* triclinic AuCoF₆ (P1̄, no. 2): rev-vdW-DF2 theoretical energy gap 0.3 eV
* 1T-palladium diselenide (P3̄m1, no. 164), (112̄0) slab, 9.4 Å thick layer: HISS theoretical energy gap 0.0 eV; vs experimental value: bulk PdSe2 (Pbca): band gap = 0.4 eV (thermal gap)
* cubic TiRu₂Si (Fm3̄m, no. 225): GGA-PBEsol theoretical energy gap 0.0 eV; vs experimental value: band gap = 0.24 eV (polycrystal)
* tetragonal ScHfP₂ (I4₁/amd, no. 141), (110) slab, 5.5 Å thick layer: HISS theoretical energy gap 0.0 eV
* cubic Ba₂TiSnO₆ (Fm3̄m, no. 225): optB88-vdW theoretical energy gap 2.4 eV
* tetragonal Zr₄GaCo (I422, no. 97): r²SCAN theoretical energy gap 0.0 eV
* Pb3Sc4O9 (R-3m): HSE theoretical energy gap 3.4 eV
* TiCo2Sn (P4/mmm): r²SCAN theoretical energy gap 0.0 eV
* Co3Al2B2 (Cmmm), (100) surface, 7.3 Å film: vdW-DF-C09 theoretical energy gap 0.0 eV
* gersdorffite-Pca21 (nickel arsenide sulfide), (100) slab, 11.2 Å thick layer: GGA-PBEsol theoretical energy gap 0.0 eV
* tetragonal LaFeGe₃ (I4mm, no. 107), (100) slab, 4.3 Å thick layer: GGA-PBEsol theoretical energy gap 0.0 eV
* Al2Ga2SeTe5 (P1): r2SCAN0 (remark: doubtful) theoretical energy gap 1.9 eV
* rhombohedral SrAu₆Si (R3̄m, no. 166), (101̄0) slab, 7.7 Å thick layer: HSE theoretical energy gap 0.0 eV
* tetragonal Ta₂WMo₃N₄ (P4mm, no. 99), (110) slab, 6.4 Å thick layer: BEEF-vdW theoretical energy gap 0.0 eV
* orthorhombic HgZn₂SSe₂ (Imm2, no. 44), (010) slab, 8.1 Å thick layer: HISS theoretical energy gap 2.2 eV
* tetragonal Ni₂Si (dinickel silicide) (P4/nmm, no. 129), (100) slab, 15.3 Å thick layer: HSE theoretical energy gap 0.0 eV; vs experimental value: bulk Ni2Si (Pnma): band gap = 0 eV (metallic, no gap)
* tetragonal Rh₂PdZn₃ (P4/mmm, no. 123), (110) slab, 8.4 Å thick layer: DFT-LDA theoretical energy gap 0.0 eV
* hexagonal Zr₆RuSe₂ (P6̄2m, no. 189): HSE12s theoretical energy gap 0.0 eV
* AgCuAl3 (I4mm), (110) surface, 4.0 Å film: GGA-PBEsol theoretical energy gap 0.0 eV
* monoclinic Ra₂BiSb₃O₁₂ (C2, no. 5): r²SCAN theoretical energy gap 2.5 eV
* monoclinic MgCd₂STe₂ (Cm, no. 8), (010) slab, 4.4 Å thick layer: HISS+SOC theoretical energy gap 3.5 eV
* orthorhombic CaPdBi (Pnma, no. 62), (100) slab, 3.7 Å thick layer: PBEsol+DMFT theoretical energy gap 0.0 eV
* Zr₃AlN, (110) surface slab, approximately 10 Å thick, with Ga on the outermost Al sites: HSE theoretical energy gap 0.0 eV
* monoclinic CaMgLa₄Se₃S₃ (P2/m, no. 10): HSE theoretical energy gap 0.0 eV